Task: estimate the r²SCAN result for trigonal SnPbK₂As₂(112̄0) surface (P3m1) (6.3-Å-thick slab).
Answer: theoretical bandgap 0.72 eV

Task: estimate the HSEsol+SOC result for the (001) surface of K2MoO2S2 (C2/c) (8.2 Å film).
Answer: theoretical bandgap 3.49 eV

Task: estimate the HSE result for the (110) surface of Ir3Pt (P4/mmm) (3.8 Å film).
Answer: theoretical bandgap 0.00 eV

Task: estimate the HSE result for orthorhombic FeF₂ (iron(II) fluoride) (Pbcn) (remark: not the ground state).
Answer: theoretical bandgap 3.05 eV

Q: What does BLYP give for InGaSe2Te2 (P1)?
A: The theoretical bandgap is 0.70 eV.

Q: What does HISS give for monoclinic CaV₂O₆ (calcium metavanadate) (C2/c)?
A: The theoretical bandgap is 5.54 eV.

Task: estimate the HSE result for the (001) surface of HfTaGe (P4/nmm) (7.4 Å film).
Answer: theoretical bandgap 0.00 eV

Q: What does HSE give for MoPd3 (R-3m)?
A: The theoretical bandgap is 0.00 eV.

Task: estimate the HISS result for tetragonal Rh₂LaP₂ (P4/nmm).
Answer: theoretical bandgap 0.00 eV

Task: estimate the HISS result for tetragonal ordered InP₀.₄As₀.₆ (I4̄m2).
Answer: theoretical bandgap 1.07 eV
Experimentally, InP0.4As0.6 (alloy, F-43m) has a band gap of 0.79 eV (film, 77 K, photoluminescence).

Q: What does r²SCAN give for monoclinic Nb₃Ti₂N₅(010) surface (C2/m) (6.5-Å-thick slab)?
A: The theoretical bandgap is 0.00 eV.

Q: What does HSE12 give for tetragonal ordered Ga₀.₅Al₀.₅Bi(110) surface (I4̄2d) (4.5-Å-thick slab)?
A: The theoretical bandgap is 1.54 eV.

Q: What does r²SCAN give for monoclinic Cd₆SSe₄Te(100) surface (C2) (6.5-Å-thick slab)?
A: The theoretical bandgap is 1.88 eV.

Task: estimate the rev-vdW-DF2 result for monoclinic CaSCl (C2/m).
Answer: theoretical bandgap 0.31 eV

Task: estimate the LDA result for tetragonal AuPd₄Sc₅ (P4/mmm).
Answer: theoretical bandgap 0.00 eV

Task: estimate the r²SCAN result for triclinic Ti₃ZrMg₄O₁₂ (P1̄).
Answer: theoretical bandgap 2.72 eV

Q: What does sX-LDA give for tetragonal AgLi₂AsS₄ (I4̄2m)?
A: The theoretical bandgap is 2.44 eV.

Q: What does HSE give for Ca2PtLi (Cm)?
A: The theoretical bandgap is 0.00 eV.

Q: What does r2SCAN+D3(BJ)-ATM give for ScZrZn3 (Cmcm)?
A: The theoretical bandgap is 0.00 eV.

Task: estimate the vdW-DF-cx result for rock-salt indium arsenide(110) surface (8.0-Å-thick slab).
Answer: theoretical bandgap 0.00 eV
Experimentally, bulk InAs (F-43m) has a band gap of 0.35 eV (298 K).

Q: What does mBEEF give for tetragonal GaRu₄Ti₅(110) surface (P4/mmm) (8.7-Å-thick slab)?
A: The theoretical bandgap is 0.00 eV.

Task: estimate the r2SCAN+rVV10 result for the (100) surface of CoCuAl (P21/m) (7.7 Å film).
Answer: theoretical bandgap 0.00 eV

Task: estimate the LDA result for orthorhombic AuPtCa₂(010) surface (Amm2) (3.9-Å-thick slab).
Answer: theoretical bandgap 0.00 eV

Q: What does N12-SX give for the (100) surface of Cs2PbF2Cl2 (I4/mmm) (7.3 Å film)?
A: The theoretical bandgap is 4.52 eV.

Task: estimate the HISS result for tetragonal Al₅Ni(110) surface (P4/mmm) (7.9-Å-thick slab).
Answer: theoretical bandgap 0.00 eV

Task: estimate the HSE result for In3AlAs4 (P3m1).
Answer: theoretical bandgap 0.82 eV

Task: estimate the r2SCAN+rVV10 result for orthorhombic GaVO₄ (gallium vanadate) (Cmcm).
Answer: theoretical bandgap 3.57 eV

Q: What does r²SCAN give for the (010) surface of Sr2IrAuIn4 (Amm2) (6.7 Å film)?
A: The theoretical bandgap is 0.00 eV.

Task: estimate the HSE result for the (100) surface of CaIrCoSi2 (I-4m2) (4.0 Å film).
Answer: theoretical bandgap 0.00 eV

Task: estimate the GGA-PBEsol result for orthorhombic ordered GaP₀.₆As₀.₄(100) surface (Imm2) (7.8-Å-thick slab).
Answer: theoretical bandgap 1.06 eV
Measurements on bulk GaP0.6As0.4 (alloy, F-43m) find a band gap of 2.1 eV (300 K).

Q: What does HSE give for a (101̄0) thin film of Sn₂Ir₂Mg (film thickness ~12 Å, plane indexed on the ordered lattice, Pt replacing the outermost Ir atoms)?
A: The theoretical bandgap is 0.00 eV.

Q: What does GGA-PBEsol give for trigonal Ba₂NH (barium nitride hydride) (P3̄m1)?
A: The theoretical bandgap is 1.41 eV.